DFT results

1. trigonal Bi₂Cs₃I₆Cl₃ (P-3m1): SCAN calculated band gap 2.2 eV [observed: band gap = 2.07 eV]
2. orthorhombic ZnSeO₃ (zinc selenite) (Pbca): BEEF-vdW formation energy per atom -1.1 eV atom⁻¹ [observed: ZnSeO3 (β): formation enthalpy = -652.7 kJ/mol, or -1.353 eV/atom (single crystal, 298.15 K, solution calorimetry)]
3. cubic AuNb₃ (Pm-3n): vdW-DF2 unit cell dimension a 5.360 Å [observed: a = 5.2 Å (A15)]
4. cubic titanium tetrabromide: r2SCAN+D3 V/N 35 A^3/atom [observed: volume = 35.67 Å³/atom (diffraction)]
5. anglesite (lead sulphate) (Pnma): HSE06, corrected for spin-orbit coupling calculated band gap 5.1 eV
6. CsCl-type TlBr (Pm-3m): r2SCAN+D3 ε_s 42 [observed: static permittivity = 30 (298 K, dielectric measurement)]
7. BiTeI (P3m1), on the r2SCAN+rVV10 structure: r2SCAN with spin-orbit coupling (remark: by independent particles and with the shift to HSE06's gap) ion-clamped dielectric constant 14.8 [observed: electronic permittivity = 19 (in the basal plane)]
8. Na2In2SiS6 (Cc): PBEsol unit cell dimension a 11.921 Å, unit-cell parameter b 7.900 Å, lattice parameter c 12.214 Å, β 108.27 °
9. Cr3C2 (Pnma): revPBE+D3 V/N 8 A^3/atom [observed: volume = 9.02 Å³/atom (diffraction)]
10. monoclinic KOH (potassium hydroxide) (P2₁/c): HSE06 formation energy per atom -1.4 eV atom⁻¹ [observed: KOH (P21/m): formation enthalpy = -424.8 kJ/mol (298 K)]
11. cubic Ni₂Sc (Fd-3m): r2SCAN+D4 unit cell dimension a 6.827 Å [observed: a = 6.906 Å (diffraction)]
12. fcc Ca (Fm-3m): optB86b-vdW unit cell dimension a 5.454 Å [observed: a = 5.58 Å]